Computed values

DD-RSH-CAM run on orthorhombic ScAlN₂ in Pmmn, #59, +3% uniaxial strain along [100], other dimensions held finished: computed smallest direct gap = 2.430 eV
DD-RSH-CAM run on MgCd2Zn2Te5 in Imm2 finished: computed smallest direct gap = 2.340 eV
DFT (PBEsol) run on rhombohedral Sn₂Ge₃ in R3m, #160 finished: formation energy = 0.04 eV per atom
DFT (PBEsol) run on Rb2KInIBr3 in Pm finished: mean electronic relative permittivity = 3.284, long-wavelength refractive index (mean over directions) = 1.812
PET-OMAD-S (machine-learned potential) run on β-Y2Si2O7 in C2/m, +1.5% biaxial strain in the (100) plane, other dimensions held finished: energy relative to the unstrained cell = 5.130 meV/atom, mean in-plane stress, positive in tension = 4.142 GPa
DFT (PBEsol) run on tetragonal CsRbTe in P4/nmm, #129, +3% biaxial strain in the (001) plane finished: volume = 55.2 Å³ per atom
r2SCAN meta-GGA run on Sr4PN3 in Cm finished: density = 3.539 g/cm³, mean distance to the nearest neighbour = 2.321 Å, lattice constant a = 13.52 Å, lattice constant b = 4.026 Å, lattice constant c = 7.379 Å, β of the conventional cell = 98.44 °
r2SCAN meta-GGA run on trigonal AuNiSb₂ in P-3m1, #164 finished: density of states within about 0.2 eV of the Fermi level = 0.397 states/eV per atom, mean Fermi velocity = 7.325 10⁵ m/s, Drude plasma energy (mean over directions) = 6.040 eV, Drude plasma energy (in the basal plane) = 6.460 eV, Drude plasma energy (along c) = 5.099 eV, resistivity times mean free path, ρλ (mean over directions) = 11.99 10⁻¹⁶ Ω m²
mBEEF run on tetragonal ScZrCoZn in P4mm, #99 finished: density of states within about 0.2 eV of the Fermi level = 0.697 states/eV per atom, mean Fermi velocity = 2.914 10⁵ m/s, spin polarisation near the Fermi level = -0.62 %, largest spin moment on one atom = 1.512 μB
DFT (PBEsol) run on tetragonal YTi₂TaO₈ in I-4m2, #119 finished: elastic Debye temperature = 486.1 K
HISS run on MnNiIrPt in Pmmm, on the lattice of VNiIrPt finished: density of states within about 0.2 eV of the Fermi level = 0.415 states/eV per atom, spin polarisation near the Fermi level = -29.66 %, largest spin moment on one atom = 4.297 μB
PET-OMAD-S (machine-learned potential) run on orthorhombic Cs₂PdSe₂ in Immm, #71 finished: volume = 31.1 Å³ per atom
r2SCAN meta-GGA run on Pb4SSe2Te in P4/mmm, -1% biaxial strain in the (001) plane finished: strain normal to the (001) plane = 0.166 %
B3LYP+SOC run on rhombohedral In₆AlN₇ in R3m, #160 finished: computed smallest direct gap = 1.184 eV
SCAN+rVV10 run on tetragonal Ag₂CdSiTe₄ in I-42m, #121 finished: formation energy = -0.14 eV per atom
HSE06 hybrid DFT run on tetragonal HfZr₂Pd in P4/mmm, #123 finished: formation energy = -0.38 eV per atom
PET-OMat-S (machine-learned potential) run on PbZnSnS3 in P3m1 (remark: doubtful: it relaxed to a cell whose proportions differ from the given one's by over 8%; without LO-TO splitting) finished: highest zone-center phonon = 273 cm⁻¹
PET-MAD-S 1.6 (machine-learned potential) run on orthorhombic V₅Zn in Cmmm, #65 finished: shear modulus (Hill average) = 42.49 GPa, Young's modulus (Hill average) = 116.3 GPa, Poisson's ratio (Hill average) = 0.368, longitudinal speed of sound in a polycrystal = 5.535 km/s, transverse speed of sound in a polycrystal = 2.528 km/s, elastic Debye temperature = 357.8 K
vdW-DF-cx run on trigonal Ge₆SSeTe₄ in P3m1, #156 (remark: doubtful: it includes the strain energy of another functional's geometry) finished: formation energy = -0.17 eV per atom
BEEF-vdW run on tetragonal Ta₂Cu₃IrAl₂ in P4mm, #99 finished: volume = 14.5 Å³ per atom
r²SCAN+SOC run on orthorhombic K₂Al₂Po₃Te in Fmm2, #42 finished: hole mass (harmonic mean over directions) = 0.396 m_e
HSE06 hybrid DFT run on trigonal TaV₂W₃C₃ in P3m1, #156, on the lattice of TaNb2W3C3 finished: computed band gap = 0.00 eV
r2SCAN meta-GGA run on monoclinic Sc₂InAlN₄ in C2/m, #12, -1.6% uniaxial strain along [100] finished: lattice constant a = 10.14 Å, lattice constant b = 3.165 Å, lattice constant c = 5.514 Å, density = 5.485 g/cm³, mean distance to the nearest neighbour = 2.162 Å, shortest distance from Sc to its first shell of neighbours = 2.170 Å
HSE06 hybrid DFT run on Hf3MoCN3 in Pm-3m finished: volume = 11.5 Å³ per atom
HSE12s run on cubic NbO in Pm-3m, #221, -1% uniaxial strain along [111] finished: volume = 12.2 Å³ per atom; vs experiment: unstrained NbO (Pm-3m): volume 12.44 Å³/atom (diffraction)
r2SCAN meta-GGA run on tetragonal KMnSe₂ in I-4m2, #119 (remark: without LO-TO splitting) finished: highest zone-center phonon = 256 cm⁻¹
PET-OMAD-S (machine-learned potential) run on rhombohedral Mg₄ZnO₅ in R-3m, #166, -0.8% biaxial strain in the (0001) plane finished: volume = 9.3 Å³ per atom
PBEsol+SOC run on rhombohedral Mg₂TiNbO₆ in R3, #146 finished: computed band gap = 0.00 eV
DD-RSH-CAM run on orthorhombic BaLaAgS₃ in Cmcm, #63 finished: computed band gap = 3.21 eV
PET-OMat-S (machine-learned potential) run on Cs2NaLiZn2Se4 in C222 finished: bulk modulus = 21 GPa
HSE06 hybrid DFT run on orthorhombic MgCd₂ZnSe₄ in Amm2, #38 finished: computed band gap = 2.08 eV
DFT (PBEsol) run on rhombohedral NaSr₂RbCl₆ in R3, #146 finished: volume = 31.3 Å³ per atom